PdRh2Te6 (P-31m) | r²SCAN+rVV10 | mean atomic volume 24.2 A^3/atom
orthorhombic ordered Ta2.2Nb0.8B4 (Immm) | r²SCAN | mean atomic volume 10.3 A^3/atom
tetragonal CaRu2Ge2B (P4/mmm) | r²SCAN | mean atomic volume 15.8 A^3/atom
monoclinic Sr2Mg3Ga2 (C2/m) | r²SCAN | mean atomic volume 27.4 A^3/atom
trigonal LaSb2O6 (P-31m) | r²SCAN | mean atomic volume 14.8 A^3/atom
Mg2Pt9Sb (P4/mmm) | r²SCAN | mean atomic volume 15.6 A^3/atom
orthorhombic VCr2B4 (Immm) | r²SCAN | mean atomic volume 8.2 A^3/atom
orthorhombic BaSnS2 (Pnma) | r²SCAN+rVV10 | mean atomic volume 29.8 A^3/atom [experiment: BaSnS2 (P21/c): volume = 28.57 Å³/atom (diffraction)]
Rb5Ce2F12 (C2/m) | r²SCAN+U | mean atomic volume 20.2 A^3/atom
orthorhombic Y(CO3)(OH) | r²SCAN | mean atomic volume 10.2 A^3/atom
orthorhombic Gd3NiSi2 (Pnma) | r²SCAN | mean atomic volume 22.4 A^3/atom [experiment: volume = 22.32 Å³/atom (diffraction)]
hexagonal HfCoGa (P-62m) | r²SCAN | mean atomic volume 15.1 A^3/atom
body-centered cubic radium | r²SCAN | mean atomic volume 72.7 A^3/atom [experiment: volume = 68.22 Å³/atom (diffraction)]
monoclinic Na4Lu(CO3)3F (Cc) | r²SCAN | mean atomic volume 11.8 A^3/atom
BaFeSi4O10 (P4/nmm) | r²SCAN+U | mean atomic volume 14.4 A^3/atom [experiment: BaFeSi4O10 (P21212): volume = 13.62 Å³/atom (diffraction)]
Sc6Co2Ge (Immm) | r²SCAN | mean atomic volume 19.2 A^3/atom
rhombohedral SrRh2Sb (R-3m) | r²SCAN | mean atomic volume 23.1 A^3/atom
tetragonal Zr2PdCu (P4/mmm) | r²SCAN | mean atomic volume 18.0 A^3/atom
C10H6Cd2Cl4CuN4O4 (C2/c) | r²SCAN+rVV10 | mean atomic volume 14.3 A^3/atom
tetragonal Ti4MoMn5 (P4/mmm) | r²SCAN | mean atomic volume 13.4 A^3/atom
Cs4NiP2S8 (P-1) | r²SCAN+rVV10 | mean atomic volume 29.6 A^3/atom
Mg2CrTa2O8 (P-1) | r²SCAN+U | mean atomic volume 11.4 A^3/atom
orthorhombic C6H2K2N2O4 (Pnma) | r²SCAN+rVV10 | mean atomic volume 11.7 A^3/atom [experiment: volume = 12.24 Å³/atom (293 K, diffraction)]
monoclinic Ba3Sb4Se9 (P2_1/c) | r²SCAN+rVV10 | mean atomic volume 30.6 A^3/atom